Compound  Space group  Case  Functional  Remark  Magnetic moment per atom [μB per atom]  observed
tetragonal Gd₂Ge₂Mg  P4/mbm  +1% biaxial strain in the (100) plane, other dimensions held  DFT-PBEsol  -  2.83  -
tetragonal Ca₂Mn₂N  P4/mmm  -  DFT-HSE06  -  0.00  -
tetragonal Fe₉NiPt₂  P4/mmm  -  DFT-PBE  -  2.17  -
ZrCrN2  P4/mmm  -  PW91  -  0.71  -
La2TiCoO6  Fm-3m  -  WC  -  0.10  -
orthorhombic MnW  Cmmm  -  DFT-PBE  -  0.68  -
kalininite (Cr₂S₄Zn)  -  -  DFT-PBE  -  0.86  saturation moment per atom = 0.8571 μB (single crystal, in a saturating field, 1.5 K, pulsed-field magnetisation)
tetragonal Ge₂LaMn₂  I4/mmm  -  DFT (LDA)  -  0.66  net moment = 0.624 μB/atom (roughly, the net moment of a noncollinear order, at 10 K, by SQUID magnetometry, on a single crystal)
CdCl2-type Cl₂Ni  R3̄m  -2% biaxial strain in the (0001) plane  vdW-DF-C09  -  0.67  -
orthorhombic FeSe  Cmme  +1.5% uniaxial strain along [010]  rev-vdW-DF2  -  0.00  -
MnZnTi2O6  R3  +1.5% shear strain between [1-100] and [11-20]  DFT-PBE  -  0.50  -
trigonal GdLaO₂Te  P3m1  -  DFT (LDA)  -  1.40  -
monoclinic Nb₂O₈TiV  Cm  -  DFT (LDA)  -  0.19  -
Ti3VO8  P63mc  -  DFT (LDA)  -  0.08  -
magnetite (Fe₃O₄)  Fd3̄m  -1.2% biaxial strain in the (001) plane  DFT-PBE  not the ground state  1.90  unstrained Fe3O4 (Fd-3m): saturation moment per atom = 0.6 μB (0 K)
La3Al5MnO14  P321  -  DFT-r2SCAN  -  0.13  -
Ni2FeClBr5  P3m1  -  DFT (LDA)  -  0.89  -
trigonal Br₂Cu  P3̄m1  -  r2SCAN+rVV10  -  0.33  -
hexagonal As₂BiCl₂V  P6̄m2  -  rev-vdW-DF2  -  0.15  -
tetragonal Ca₂Co₂O₆Sr  I4/mmm  -  PBE+U  -  0.00  -
hexagonal Ge₆Hf₃Mn₃Y  P6mm  -  AM05  -  0.42  -
tetragonal Ba₂F₂Mn₂OSe₂  I4/mmm  spins ferromagnetic  DFT-PBE  -  1.11  -
tetragonal Cl₄CsMnRb  I4mm  spins alternating (110) planes  PBE0  -  0.00  -
Ce2SbO2  I4/mmm  on the lattice of Ce2BiO2  SCAN  -  0.29  -
Ag2FeSi2O6  Fdd2  -  PBE+U  -  0.36  -
AlInMnNi  P4/mmm  +3% biaxial strain in the (001) plane  WC  -  0.70  -
Y3Fe4Co9B2  P6/mmm  -  DFT-PBE  -  1.00  -
cubic Cr₂NiO₄  -  -1.5% uniaxial strain along [001]  DFT (LDA)  -  0.57  unstrained Cr2NiO4 (spinel, Fd-3m): saturation moment per atom = 0.0471 μB
Ca2RuO4  Cmce  -2% biaxial strain in the (001) plane  DFT-PBEsol  -  0.16  -
tetragonal Cl₂MnS₄Sc₂  I4/mmm  +1.5% shear strain between [110] and [001]  DFT (LDA)  -  0.33  -
FeH₂O₂  -  two-dimensional structure  WC  -  0.80  -
cubic Ni  Fm3̄m  -  DFT (LDA)  -  0.65  saturation moment per atom = 0.606 μB (fcc, 0 K)